Calculated properties

We ran DFT (PBE) on Hf<sub>2</sub>GeSiO<sub>8</sub> (I-4) (+1% biaxial strain in the (100) plane) and found that its lattice constant c is 10.67 Å, its density is 7.833 g/cm³, its mean distance to the nearest neighbour is 1.801 Å, its shortest distance from O to its first shell of neighbours is 1.676 Å, its longest distance from O to its first shell of neighbours is 1.792 Å and its strain normal to the (100) plane is -0.826 %.
When AuVO2 (R-3m) is calculated with PBE+D3(BJ) (remark: doubtful), the lattice constant c is 23.32 Å.
We ran DFT (PBE) on Sn<sub>3</sub>SiO<sub>8</sub> (R-3) (-1.5% biaxial strain in the (10-10) plane) and found that its lattice constant c is 8.782 Å, its density is 6.924 g/cm³, its mean distance to the nearest neighbour is 1.912 Å, its shortest distance from Si to its first shell of neighbours is 1.821 Å, its longest distance from Si to its first shell of neighbours is 1.858 Å and its strain normal to the (10-10) plane is 1.061 %.
When In<sub>2</sub>NiCo (P4/mmm) (+1% biaxial strain in the (100) plane) is calculated with DFT-LDA, the lattice constant c is 6.246 Å, the density is 10.03 g/cm³, the mean distance to the nearest neighbour is 2.650 Å, the shortest distance from Co to its first shell of neighbours is 2.647 Å, the longest distance from Co to its first shell of neighbours is 2.647 Å and the strain normal to the (100) plane is -1.440 %.
When wurtzite GaP (P63mc) (+0.8% biaxial strain in the (10-10) plane) is calculated with DFT (PBE), the lattice constant c is 6.445 Å, the density is 3.964 g/cm³, the mean distance to the nearest neighbour is 2.383 Å, the shortest distance from Ga to its first shell of neighbours is 2.383 Å, the longest distance from Ga to its first shell of neighbours is 2.407 Å and the strain normal to the (10-10) plane is -0.395 %. In experiments on GaP (P63mc), a = 3.842, c = 6.335 Å (nanostructure, synchrotron X-ray diffraction). In experiments on unstrained GaP (F-43m), the density is 4.13 g/cm³ (theoretical density).
We ran DFT (PBEsol) on Mn<sub>4</sub>Cu<sub>4</sub>PAs<sub>3</sub> (Amm2) (-1% biaxial strain in the (001) plane) (remark: not the ground state) and found that its lattice constant c is 12.76 Å, its density is 7.862 g/cm³ and its mean distance to the nearest neighbour is 2.362 Å.
When Sn3GeTe4 (R3m) (+1.2% biaxial strain in the (10-10) plane) is calculated with DFT (PBEsol), the lattice constant c is 10.96 Å, the density is 6.415 g/cm³, the mean distance to the nearest neighbour is 2.954 Å, the shortest distance from Te to its first shell of neighbours is 2.855 Å, the longest distance from Te to its first shell of neighbours is 3.409 Å and the strain normal to the (10-10) plane is -1.022 %.
We ran r2SCAN meta-GGA on Cu5FBr4 (I4/mmm) (remark: doubtful) and found that its lattice constant c is 4.959 Å, its shortest distance from Br to its first shell of neighbours is 2.493 Å and its longest distance from Br to its first shell of neighbours is 2.782 Å.
We ran rev-vdW-DF2 on InBN2 (P-62m) (remark: doubtful) and found that its lattice constant c is 6.239 Å.
When CdFeO2 (P4/mmm) (at 3 GPa) is calculated with DFT (PBEsol) (remark: doubtful), the lattice constant c is 3.054 Å.
We ran DFT (PBEsol) on TlIr<sub>2</sub>Si<sub>2</sub> (P-3m1) (remark: doubtful) and found that its lattice constant c is 4.830 Å.
When Pd<sub>2</sub>Ir<sub>2</sub>GeSi (P3m1) (+1% biaxial strain in the (10-10) plane) is calculated with DFT (PBE), the lattice constant c is 6.263 Å, the density is 12.61 g/cm³, the mean distance to the nearest neighbour is 2.470 Å, the shortest distance from Ge to its first shell of neighbours is 2.458 Å, the longest distance from Ge to its first shell of neighbours is 2.574 Å and the strain normal to the (10-10) plane is -1.192 %.
We ran DFT (PBEsol) on ecandrewsite (zinc metatitanate) (-1.2% biaxial strain in the (11-20) plane) and found that its lattice constant c is 13.66 Å, its density is 5.304 g/cm³, its mean distance to the nearest neighbour is 1.893 Å, its shortest distance from Ti to its first shell of neighbours is 1.861 Å, its longest distance from Ti to its first shell of neighbours is 2.075 Å and its strain normal to the (11-20) plane is 1.072 %. Experimentally, unstrained ZnTiO3 (R-3) has a = 5.078, c = 13.924 Å (single crystal, single-crystal X-ray diffraction). Experimentally, unstrained ZnTiO3 (R-3) has a density of 5.16 g/cm³.
We ran DFT (PBEsol) on ZnMgGe<sub>2</sub>O<sub>6</sub> (R3) (-2.4% uniaxial strain along [11-20]) and found that its lattice constant c is 13.90 Å, its density is 5.622 g/cm³, its mean distance to the nearest neighbour is 1.891 Å, its shortest distance from Zn to its first shell of neighbours is 1.974 Å, its longest distance from Zn to its first shell of neighbours is 1.994 Å and its mean transverse strain is 0.761 %.
When tetragonal lead tetroxide (+1% uniaxial strain along [100]) is calculated with DFT (PBEsol), the lattice constant c is 6.658 Å, the density is 8.788 g/cm³, the mean distance to the nearest neighbour is 2.189 Å, the shortest distance from O to its first shell of neighbours is 2.148 Å, the longest distance from O to its first shell of neighbours is 2.342 Å and the mean transverse strain is -0.531 %. Measurements on unstrained Pb3O4 (P42/mbc) find a = 8.788, c = 6.551 Å. Measurements on unstrained Pb3O4 (minium, P42/mbc) find a density of 9.1 g/cm³ (given as specific gravity).
We ran DFT (PBEsol) on rutile magnesium difluoride (-3% uniaxial strain along [100]) and found that its lattice constant c is 3.066 Å, its density is 3.193 g/cm³, its mean distance to the nearest neighbour is 1.975 Å, its shortest distance from Mg to its first shell of neighbours is 1.975 Å, its longest distance from Mg to its first shell of neighbours is 1.997 Å and its mean transverse strain is 1.093 %. In experiments on unstrained MgF2 (rutile, P42/mnm), a = 4.621, c = 3.052 Å. In experiments on unstrained MgF2 (sellaite, P42/mnm), the density is 3.15 g/cm³ (given as specific gravity).
When TiHfSr<sub>2</sub>O<sub>6</sub> (P4/mmm) (-1.5% uniaxial strain along [100]) is calculated with DFT (PBEsol), the lattice constant c is 4.029 Å, the density is 6.510 g/cm³, the mean distance to the nearest neighbour is 2.125 Å, the shortest distance from Hf to its first shell of neighbours is 2.014 Å, the longest distance from Hf to its first shell of neighbours is 2.038 Å and the mean transverse strain is 0.399 %.
When tetragonal barium dioxide is calculated with r2SCAN meta-GGA (remark: doubtful), the lattice constant c is 6.858 Å. Experiment gives it a = 3.807, c = 6.83 Å.
We ran DFT (PBE) on Cu<sub>6</sub>SeO<sub>5</sub> (P3m1) (at 1.5 GPa) (remark: doubtful) and found that its lattice constant c is 16.94 Å.
When Ti<sub>3</sub>ZrSe<sub>8</sub> (P-4m2) (-2% biaxial strain in the (100) plane) is calculated with DFT (PBEsol), the lattice constant c is 10.10 Å, the density is 5.544 g/cm³, the mean distance to the nearest neighbour is 2.509 Å, the shortest distance from Ti to its first shell of neighbours is 2.493 Å, the longest distance from Ti to its first shell of neighbours is 2.568 Å and the strain normal to the (100) plane is 0.451 %.
We ran r2SCAN meta-GGA on NbVSi<sub>2</sub> (R-3m) (remark: doubtful) and found that its lattice constant c is 16.52 Å.
When LaSiGeTaO8 (I-4m2) (-1.5% biaxial strain in the (100) plane) is calculated with DFT (PBEsol), the lattice constant c is 6.040 Å, the density is 6.281 g/cm³, the mean distance to the nearest neighbour is 1.786 Å, the shortest distance from O to its first shell of neighbours is 1.661 Å, the longest distance from O to its first shell of neighbours is 1.755 Å and the strain normal to the (100) plane is 0.900 %.
We ran DFT (PBEsol) on tetragonal perovskite lead titanium oxide (+0.75% biaxial strain in the (100) plane) and found that its lattice constant c is 4.241 Å, its density is 7.889 g/cm³, its mean distance to the nearest neighbour is 1.994 Å, its shortest distance from Ti to its first shell of neighbours is 1.768 Å and its longest distance from Ti to its first shell of neighbours is 1.985 Å. Experimentally, unstrained PbTiO3 (macedonite, tetragonal, P4mm) has a density of 7.82 g/cm³ (natural mineral). Experimentally, unstrained PbTiO3 (P4mm) has a = 3.904, c = 4.157 Å (295 K, experimental ambient value quoted from Joseph et al.).
We ran DFT (PBE) on Pb<sub>2</sub>CGe (P-4m2) (remark: doubtful) and found that its lattice constant c is 6.322 Å.